First-principles data

Formula & Space group & System & Theory & Remark & Result & measured \\
\hline
W3Si2 & I4/mmm & spin-orbit: if heavy & the Boltzmann equation for a metal (r2SCAN, scaled by Ziman's formula, with PBEsol's spin-orbit correction) & - & phonon-limited resistivity at 77 K by Ziman's formula in r2SCAN, with any correction for spin-orbit coupling 6.12 μΩ cm & - \\
ordered W0.5Mo0.5Tc & Fm-3m & - & r2SCAN, harmonic & - & lowest optical phonon at Γ (negative if imaginary) by r2SCAN -32 cm⁻¹; highest phonon at Γ without the LO shift by r2SCAN 194 cm⁻¹; lowest phonon among the waves that double the cell (negative if imaginary) by r2SCAN 32 cm⁻¹; most imaginary phonon (negative, or 0 if there is none) by r2SCAN -32 cm⁻¹; top of the phonon spectrum by r2SCAN 236 cm⁻¹ & - \\
MgCu3(221) surface & Pm-3m & - & r²SCAN & - & surface energy 1.34 J/m2 & - \\
SrC6F & P63/mmc & - & r²SCAN & - & phonon-limited resistivity at 300 K along the best direction in r2SCAN 5.92 μΩ cm; ratio of the highest to the lowest resistivity by direction in r2SCAN 14.67; phonon-limited resistivity at 77 K by Ziman's formula in r2SCAN 1.02 μΩ cm; Drude lifetime of the electrons at 300 K in r2SCAN 24.0 fs; resistivity at 300 K of a square wire 8 nm wide in r2SCAN 13.8 μΩ cm & - \\
FeNi2 & Immm & - & r2SCAN, with independent particles & - & film's extinction coefficient k at 193 nm 1.57; film's refractive index n at 193 nm 1.15 & - \\
Gd6Si3B & Amm2 & - & r²SCAN & - & calculated band gap 0.00 eV & - \\
ilmenite-type NiMnO3 & R-3 & temperature: 300 & r2SCAN+U & - & share of the heat-carrying phonons' scattering that is by four-phonon collisions at 300 K by the Boltzmann equation in r2SCAN+U 3.3 %; free path beyond which half of the heat is carried at 300 K by the Boltzmann equation in r2SCAN+U 96.8 nm & - \\
HfCoAs & F-43m & gap: G0W0, wavelength: 365, period: 100, width: 30, height: 150 & Meep, on r2SCAN with the gap of G0W0@r2SCAN & - & wire-grid extinction ratio at 365 nm 49.2 dB; wire-grid transmittance at 365 nm 55 % & - \\
Tl2Ge2O5 & Pbcn & start: r²SCAN, carriers: holes & G0W0@r2SCAN, with spin-orbit coupling where it matters, averaged at 300 K, over all directions & - & mean hole mass by G0W0 1.76 mₑ & - \\
L12 TiAl3 & Pm-3m & - & phonons alone in r2SCAN, at 300 K & - & mean free path of electrons at 300 K in r2SCAN, with any correction for spin-orbit coupling 9.3 nm; phonon-limited resistivity at 300 K 10.83 μΩ cm & TiAl3 (phase not stated): resistivity = 16.5 μΩ cm (fused sample) \\
SrB2C8 & C2/c & - & HSE & - & volume 12.4 Å³/atom & - \\
Sr2La2MgO4(O2)2 & C2/c & - & r²SCAN & - & magnetic moment 0.00 μB/atom & - \\
YBiO3 & P4/nmm & bands: hse06, direction: fastest, kelvin: 300, field: 300, length: 50 & ensemble Monte Carlo (on r2SCAN's valleys corrected by HSE06) & with imaginary phonons left out, still rising where the simulation ends & maximum drift velocity of electrons 2.14 10⁷ cm/s & - \\
Mg3Bi2 & P42/nmc & - & Boltzmann equation in r2SCAN & - & share of the lattice thermal conductivity that is tunnelling between modes at 300 K by the Boltzmann equation in r2SCAN 10.21 %; ratio of the best direction's lattice thermal conductivity to the worst's at 300 K by the Boltzmann equation in r2SCAN 1.48; lattice thermal conductivity in its worst direction at 300 K by the Boltzmann equation in r2SCAN 1.15 W/(m K); mean width of the phonons, as a share of their frequency, at 300 K by the Boltzmann equation in r2SCAN 2.16 %; mean lattice thermal conductivity at 300 K by the Boltzmann equation in r2SCAN 1.52 W/(m K) & Mg3Bi2 (P-3m1): thermal conductivity = 1.59 W/(m K) (in the basal plane, 295 K, less the electrons' part, PPMS thermal transport) \\
Li2BeNb4O8 & R-3m & - & r²SCAN & - & bulk modulus 175 GPa & - \\
HfTa2As & Cmcm & - & r2SCAN, intrinsic part, bands filled at 300 K & - & spin Hall conductivity in r2SCAN -664 ħ/e S/cm; spin Hall conductivity in r2SCAN with the spin along its own flow 19 ħ/e S/cm & - \\
AgBSe2 & Pna21 & temperature: 900, bands: hse06, carriers: electrons, doping: 19 & strained cells' stresses (r2SCAN) & - & longitudinal modulus, as AMSET was given it 112 GPa & - \\
thortveitite-type Mg2As2O7 & - & - & HSE & - & magnetic moment 0.00 μB/atom & - \\
NaCl-type LuN & - & - & r²SCAN & - & lowest optical vibration at Γ 214 cm⁻¹; highest vibration at Γ, without the longitudinal shift 214 cm⁻¹ & LuN (Fm-3m): highest zone-centre phonon = 273 cm⁻¹ (film, far-infrared FTIR) \\
Ba2GeAs2P2 & I212121 & - & r²SCAN & - & shear modulus 25 GPa; Young's modulus 62 GPa & - \\
YBiFe6(BO3)8 & P2 & - & r2SCAN+U & - & shear modulus 63 GPa; Young's modulus 169 GPa & - \\
TiTaB2(021) surface & Pmc21 & - & r²SCAN & - & surface energy 3.36 J/m2 & - \\
ScInSe2 & R-3m & - & HSE06 with spin-orbit coupling where it matters, over all directions & - & electron effective mass 0.84 m_e & - \\
Lu2Mo4O15 & P21/c & - & r²SCAN & - & lattice thermal conductivity in its best direction at 300 K by the Boltzmann equation in r2SCAN 1.37 W/(m K) & - \\